First-principles data

With PBEsol, we obtain for In4AlAs2Sb3 (11-20) in R3m, No. 160 (t_film = 6.8 Å) an electron affinity of 4.56 eV.
With LDA, we obtain for a 2D slab of 6R-PbI2 (1L) an electron affinity of 4.19 eV.
Calculations on neutral antisite selenium on the sulfur sublattice (site 1 of 3) in a sheet of Sn2S3Se (36-atom host supercell) with PBE yield an electron affinity of 5.20 eV.
Calculations on a 2D slab of Janus PtSSe (1L) with optB88-vdW (remark: doubtful) yield an electron affinity of 4.80 eV.
With PBE0@PBE, we obtain for Ga3PAsSb (010) in Cm, No. 8 (t_film = 8.2 Å) an electron affinity of 3.32 eV.
With WC, we obtain for In2WO6 (001) in P4_2/mnm, No. 136 (t_film = 14.5 Å) an electron affinity of 3.53 eV.
Calculations on the (11-20) surface of MgZnSSe in P3m1 (8.1 Å film) with LDA yield an electron affinity of 3.85 eV.
Calculations on Cd5STe4 (11-20) in R3m, No. 160 (t_film = 6.8 Å) with PBE+D3 yield an electron affinity of 3.51 eV.
Calculations on a (110) film of Ge2N2O (about 9 Å thick, with Sb for the outermost N) with PBE yield an electron affinity of 4.39 eV.
With PBE, we obtain for a sheet of CoI2 an electron affinity of 5.34 eV.
Calculations on MgZn4O5 (100) in I-4, No. 82 (t_film = 10.8 Å) with PBE yield an electron affinity of 4.51 eV. When Zn0.8Mg0.2O (P63mc) is measured, the electron affinity is 3.7 eV (film, UPS and UV-vis Tauc gap).
Calculations on Nb2HfO6 (001) in P4_2/mnm, No. 136 (t_film = 17.9 Å) with r2SCAN (remark: doubtful: the cells may differ in a second way, such as a distortion that only some of them made, so their differences needn't come from the stated change) yield an electron affinity of 3.48 eV.